PBEsol gives the point defect Au<sub>Pt</sub> in ZrTi<sub>2</sub>PtSi<sub>4</sub> (zirconium titanium platinum silicide) [Pm] (substituted fraction x = 1/4) a ΔE<sub>sub</sub> of 1.27 eV.

HSE06 predicts that W<sub>3</sub>MoS<sub>6</sub>Se<sub>2</sub> [P-6m2] has a calculated largest spacing between adjacent energy levels near the Fermi level of 0.618 eV and a calculated HOMO-LUMO gap of 0.618 eV.

PBEsol gives Cu<sub>2</sub>Ga<sub>6</sub>AsP<sub>3</sub>Te<sub>4</sub> [Fmm2] a V/N of 23.6 Å3/atom.

PBEsol predicts that the point defect Ga<sub>B</sub> in Fe<sub>2</sub>B (iron boride) [I4/mcm] (with 25% gallium) has a lattice parameter along the a axis of 5.165 Å, a cell parameter along the c axis of 4.307 Å, a ⟨d<sub>NN</sub>⟩ (dopant site, 10-fold coordination) of 2.294 Å and a change in cell volume per atom of 11.25 %.

r2SCAN gives Ag substituting for Cu in ZrCuGeAs [P4/nmm] (1 in 8) a mean density of states in a window of roughly ±0.4 eV centred on E<sub>F</sub> of 0.164 states/eV per atom.

r2SCAN predicts that Si substituting for Cr in C15 NbCr2 [Fd-3m] (1 in 16) has a ΔE<sub>sub</sub> of -2.14 eV.

TM gives the point defect Y<sub>Sr</sub> in intermetallic SrMg<sub>2</sub>Bi<sub>2</sub> [P-1] (substituted fraction x = 1/5) a calculated HOMO-LUMO gap of 0.000 eV.

r2SCAN-L gives Sn<sub>2</sub>Ge<sub>2</sub>BSi<sub>7</sub> [P1] (close dopant pair) (remark: doubtful: it includes the strain energy of another functional's geometry) a pair binding energy (negative = bound) of 0.819 eV.

PBEsol predicts that a (0001) film of intermetallic InSn<sub>3</sub> (approximately 11 Å thick, with Ga on the outermost In sites) has an average nearest-neighbor distance of 3.183 Å, a thickness t measured between outermost atomic centres of 8.193 Å and a nearest-neighbour distance from a substitution site to the rest of the slab of 3.133 Å.

SOGGA11 predicts that Te substituting for Se (6-fold site) in Nb3Se4 [P63/m] (1 in 24) has a mean density of states in a window of roughly ±0.4 eV centred on E<sub>F</sub> of 0.460 states/eV per atom.

PET-MAD-S 1.6 (machine-learned potential) gives the (311) simple cubic Po surface (6.0 Å thick) a γ<sub>surf</sub> of 0.32 J/m^2.

MS-PBEl predicts that the (100) surface of CaCu2Al2 [P4/nmm] (4.1 Å film) (remark: doubtful) has a mean density of states in a window of roughly ±0.2 eV centred on E<sub>F</sub> of 0.556 states/eV per atom.

Experimentally, CaZnOS (P63mc) has an optical gap of 4.5 eV (the peak of the host exciton's band, not its onset, at 10 K, by luminescence excitation spectroscopy, on a powder). PBEsol gives the (11-20) CaZnOS surface [P6<sub>3</sub>mc] (9.3 Å thick) a calculated energy gap of 2.82 eV.

MS-PBEl predicts that Mo substituting for Ta in LiTaCoGa [F-43m] (1 in 8) has a net spin magnetic moment per cell of 0.988 μB and a maximum site-projected spin moment of 0.287 μB.

r2SCAN gives K2RuCl4Br2(101) [I4/mmm] (d_slab = 11.4 Å) a maximum site-projected spin moment of 1.472 μB.

OFR2 gives the (001) CuTeSe surface [P2<sub>1</sub>3] (12.6 Å thick) (remark: doubtful: it includes the strain energy of another functional's geometry) a γ<sub>surf</sub> of 0.26 J/m^2.

AM05 gives the point defect W<sub>Hf</sub> in HfNi<sub>2</sub>Si<sub>2</sub> (hafnium nickel silicide) [I4/mmm] (substituted fraction x = 1/9) a mean density of states in a window of roughly ±0.4 eV centred on E<sub>F</sub> of 0.529 states/eV per atom.

HSE06 predicts that the (11-20) surface of HfZr2TiN4 [P-6m2] (7.7 Å film) has a calculated energy gap of 0.00 eV.

r2SCAN predicts that HfTa<sub>2</sub>WC<sub>4</sub> (hafnium tantalum tungsten carbide) [R3m] has a lattice parameter along the a axis of 3.162 Å and a cell parameter along the c axis of 62.04 Å.

rev-vdW-DF2 gives TiMoTe<sub>4</sub> (titanium molybdenum telluride) [P-3m1] a mean density of states in a window of roughly ±0.4 eV centred on E<sub>F</sub> of 0.425 states/eV per atom.

LDA gives Se<sub>2</sub>S [P2<sub>1</sub>] a calculated largest spacing between adjacent energy levels near the Fermi level of 1.349 eV and a calculated HOMO-LUMO gap of 1.349 eV.

r2SCAN gives the (100) facet of CaY<sub>2</sub>O<sub>2</sub> (calcium yttrium oxide) [I4/mmm] (3.9 Å thick) a calculated energy gap of 0.00 eV.

LDA predicts that W2FeB2 [P4/mbm] has a mean density of states in a window of roughly ±0.4 eV centred on E<sub>F</sub> of 0.569 states/eV per atom, an electron spin polarization in an energy window around E<sub>F</sub> of -37.73 % and a maximum site-projected spin moment of 1.383 μB.

r2SCAN predicts that the point defect Mn<sub>Cu</sub> in intermetallic Mg<sub>4</sub>AuCu [I422] (substituted fraction x = 1/4) has a mean density of states in a window of roughly ±0.4 eV centred on E<sub>F</sub> of 0.375 states/eV per atom, an electron spin polarization in an energy window around E<sub>F</sub> of -8.42 % and a maximum site-projected spin moment of 4.023 μB.

r2SCAN gives the point defect H<sub>i</sub><sup>0</sup> in Sr<sub>3</sub>HfV<sub>2</sub>O<sub>9</sub> (strontium hafnium vanadium oxide) [P-3m1] (calculated in a cell of 30 atoms) a maximum site-projected spin moment of 0.860 μB.

PET-OMat-S (machine-learned potential) predicts that the point defect Pt<sub>Ir</sub> in intermetallic Mo<sub>2</sub>Ir<sub>3</sub>Rh<sub>3</sub> [P-6m2] (substituted fraction x = 1/9) has a ΔE<sub>sub</sub> of 0.21 eV.

HSE06 gives the (110) surface of Ti2TaNbC4 [P4mm] (4.4 Å film) a mean density of states in a window of roughly ±0.2 eV centred on E<sub>F</sub> of 0.267 states/eV per atom.

BEEF-vdW predicts that the (100) Sc<sub>3</sub>SiN surface [P4/mbm] (12.1 Å thick) has a work function φ of 2.82 eV.

PBEsol predicts that the (001) intermetallic RhPt<sub>2</sub>Pd<sub>8</sub> surface [C2/m] (5.9 Å thick) has a work function φ of 5.12 eV.

HISS+SOC predicts that the (100) facet of BaMg<sub>2</sub>As<sub>2</sub> (barium magnesium arsenide) [I4/mmm] (17.2 Å thick) has a calculated energy gap of 1.11 eV.

r2SCAN gives the (001) facet of MgIr<sub>2</sub>O<sub>6</sub> (magnesium iridium oxide) [P4<sub>2</sub>/mnm] (13.9 Å thick) an average nearest-neighbor distance of 1.894 Å, a height difference between the highest and lowest nuclei in the film of 13.62 Å and a minimum atomic pair distance r<sub>min</sub> of 1.759 Å.

PBEsol predicts that the point defect Sn<sub>Ga</sub> in LaRu<sub>2</sub>Ga<sub>2</sub>B (lanthanum ruthenium gallium boride) [P4/mmm] (substituted fraction x = 1/8) has a ΔE<sub>sub</sub> of 0.40 eV.